Computed values

CsNdS2 (P63/mmc), start: r²SCAN / G₀W₀@r2SCAN (remark: 4f levels left out) / smallest direct energy gap from single-shot GW with r²SCAN orbitals and eigenvalues: 4.29 eV / energy of the minimum direct gap above Eg in r²SCAN-based G₀W₀: 0.41 eV
bismuthinite (bismuth sulfide), start: r²SCAN / G₀W₀@r2SCAN / smallest direct energy gap from single-shot GW with r²SCAN orbitals and eigenvalues: 2.01 eV / energy of the minimum direct gap above Eg in r²SCAN-based G₀W₀: 0.04 eV [expt.: Bi2S3 (Pnma): smallest direct gap = 1.7 eV (electrodeposited film)]
sodium germanate (Cmc2₁, No. 36), start: r²SCAN / G₀W₀@r2SCAN / smallest direct energy gap from single-shot GW with r²SCAN orbitals and eigenvalues: 6.58 eV / energy of the minimum direct gap above Eg in r²SCAN-based G₀W₀: 0.25 eV
antiperovskite Ca₃SbN, start: r²SCAN / G₀W₀@r2SCAN / smallest direct energy gap from single-shot GW with r²SCAN orbitals and eigenvalues: 1.48 eV / energy of the minimum direct gap above Eg in r²SCAN-based G₀W₀: 0.00 eV
rubidium carbodiimide (C2/m, No. 12), start: r²SCAN / G₀W₀@r2SCAN / smallest direct energy gap from single-shot GW with r²SCAN orbitals and eigenvalues: 5.49 eV / energy of the minimum direct gap above Eg in r²SCAN-based G₀W₀: 0.00 eV
Sr5Sn2As6 (Pbam), start: r²SCAN / G₀W₀@r2SCAN / smallest direct energy gap from single-shot GW with r²SCAN orbitals and eigenvalues: 0.92 eV / energy of the minimum direct gap above Eg in r²SCAN-based G₀W₀: 0.05 eV
ZnBeGe₂N₄ (I4̄, No. 82), start: r²SCAN / G₀W₀@r2SCAN / smallest direct energy gap from single-shot GW with r²SCAN orbitals and eigenvalues: 4.13 eV / energy of the minimum direct gap above Eg in r²SCAN-based G₀W₀: 0.00 eV
Sr₃Zr₂O₇ (I4/mmm, No. 139), start: r²SCAN / G₀W₀@r2SCAN / smallest direct energy gap from single-shot GW with r²SCAN orbitals and eigenvalues: 5.78 eV / energy of the minimum direct gap above Eg in r²SCAN-based G₀W₀: 0.30 eV
cadmium pyrotantalate (Fd3̄m, No. 227), start: r²SCAN / G₀W₀@r2SCAN / smallest direct energy gap from single-shot GW with r²SCAN orbitals and eigenvalues: 4.27 eV / energy of the minimum direct gap above Eg in r²SCAN-based G₀W₀: 0.45 eV
Ca₃SnSe₄ (P4/mmm, No. 123), start: r²SCAN / G₀W₀@r2SCAN / smallest direct energy gap from single-shot GW with r²SCAN orbitals and eigenvalues: 0.98 eV / energy of the minimum direct gap above Eg in r²SCAN-based G₀W₀: 0.00 eV
SrCd2P2 (P-3m1), start: r²SCAN / G₀W₀@r2SCAN / smallest direct energy gap from single-shot GW with r²SCAN orbitals and eigenvalues: 1.50 eV / energy of the minimum direct gap above Eg in r²SCAN-based G₀W₀: 0.00 eV [expt.: band gap = 1.29 eV (a direct gap, at 298 K, by photoluminescence, on a powder)]
Ca3GeO (Pnma), start: r²SCAN / G₀W₀@r2SCAN / smallest direct energy gap from single-shot GW with r²SCAN orbitals and eigenvalues: 0.97 eV / energy of the minimum direct gap above Eg in r²SCAN-based G₀W₀: 0.00 eV [expt.: Ca3GeO (Imma): optical gap = 0.8 eV (from a Tauc plot for a direct gap, at room temperature, by diffuse reflectance, on a pressed powder)]
ordered Mg₀.₇₅Hg₀.₂₅S (P4̄3m, No. 215), start: r²SCAN / G₀W₀@r2SCAN / smallest direct energy gap from single-shot GW with r²SCAN orbitals and eigenvalues: 3.69 eV / energy of the minimum direct gap above Eg in r²SCAN-based G₀W₀: 0.00 eV
3C-silicon carbide, start: r²SCAN / G₀W₀@r2SCAN / smallest direct energy gap from single-shot GW with r²SCAN orbitals and eigenvalues: 6.02 eV / energy of the minimum direct gap above Eg in r²SCAN-based G₀W₀: 3.46 eV [expt.: smallest direct gap = 6.0 eV (3C, 298 K)]
wolframite-type scandium niobate (P2/c, No. 13), start: r²SCAN / G₀W₀@r2SCAN / smallest direct energy gap from single-shot GW with r²SCAN orbitals and eigenvalues: 5.59 eV / energy of the minimum direct gap above Eg in r²SCAN-based G₀W₀: 0.02 eV [expt.: band gap = 4.8 eV (monoclinic wolframite-type, powder, UV-vis diffuse reflectance)]
Be2Ge2As3P (C2), start: r²SCAN / G₀W₀@r2SCAN / smallest direct energy gap from single-shot GW with r²SCAN orbitals and eigenvalues: 1.87 eV / energy of the minimum direct gap above Eg in r²SCAN-based G₀W₀: 0.37 eV